Computed values

According to r²SCAN, Ba2TiSnO6 (Fm-3m, #225) has a volume per atom of 13.4 Å^3/atom.

According to GGA-PBE, YNbO4 (Pmc21, #26) has a volume per atom of 12.5 Å^3/atom. Experiment gives YNbO4 (C2/c) a volume of 12.36 Å³/atom (diffraction).

At the r²SCAN level, MgIn2HfO6 (P-3m1, #164) shows a volume per atom of 12.7 Å^3/atom.

At the GGA-PBE level, Sc2TaNbO8 (P2, #3) (-0.75% uniaxial strain along [001]) shows a volume per atom of 11.8 Å^3/atom.

At the PBE+U level, LiCo3Pt4O12 (Im-3, #204) shows a volume per atom of 10.8 Å^3/atom.

According to PET-MAD-S 1.6 (machine-learned potential), Cs2SnBr6 (Fm-3m, #225) has a volume per atom of 36.4 Å^3/atom.

At the PBE+U level, Na2VO3 (Pnma, #62) shows a volume per atom of 12.8 Å^3/atom.

At the PET-MAD-S 1.6 (machine-learned potential) level, Hf2ZrCN2 (I4/mmm, #139) shows a volume per atom of 12.1 Å^3/atom.

According to GGA-PBE, Pb2SbNbO6 (Amm2, #38) (+1% biaxial strain in the (010) plane) has a volume per atom of 19.6 Å^3/atom.

At the GGA-PBE level, Ba2FeNbO6 (P4/mmm, #123) (-3% biaxial strain in the (001) plane) shows a volume per atom of 13.5 Å^3/atom.

According to rigid-ion Morse (force field), Ba3ZrTi2O9 (Pmm2, #25) (at 10 GPa) (remark: doubtful) has a volume per atom of 12.8 Å^3/atom.

At the LDA level, TiMo7 (C2/m, #12) shows a volume per atom of 15.0 Å^3/atom.